Simulation summary

LuSF (space group P4/nmm) | DFT (r2SCAN) | ρ_calc 8.17 g/cm^3 | energy above the convex hull of competing phases 23 meV per atom | cohesive energy Ec 5.94 eV/atom; vs measured: LuSF (hexagonal β, P63/mmc): density = 6.73 g/cm³ (X-ray density)
Na2C2O4(CO3) (space group #2) | DFT (r2SCAN) | calculated smallest valence-to-conduction band separation at the same k-point 4.09 eV
H5O2I (space group #12) | optB86b-vdW | total magnetic moment per atom 0.00 μB/atom
Co3Si2O5(OH)4 (space group #157) | DFT (r2SCAN) | maximum local magnetic moment 2.56 μB
potassium iron disulfide (space group #15) | DFT (PBE) | total magnetic moment per atom 0.00 μB/atom
Zr3Ti2As3 (space group #193) | DFT (r2SCAN) | total magnetic moment per atom 0.00 μB/atom
BaPb2As2 (space group #166) | r2SCAN+rVV10 | total magnetic moment per atom 0.00 μB/atom
La2ThO3I3 (space group #12) | r2SCAN+rVV10 | ρ_calc 6.76 g/cm^3 | energy above the convex hull of competing phases 78 meV per atom | cohesive energy Ec 6.01 eV/atom | electronic density of states at the Fermi level N(EF) 0.59 per eV per atom
rhombohedral barium bismuth oxide | r2SCANh | average volume per atom 16.4 Å³ per atom; vs measured: volume = 16.52 Å³/atom (diffraction)
elpasolite Cs2NaUCl6 | r2SCAN+rVV10 | G 12 GPa | E-modulus 32 GPa
Sr2FeP2 (space group #72) | DFT (r2SCAN) | formation energy per atom -1.00 eV/atom
LaCoGe (space group P4/nmm) | DFT (r2SCAN) | ρ_calc 7.15 g/cm^3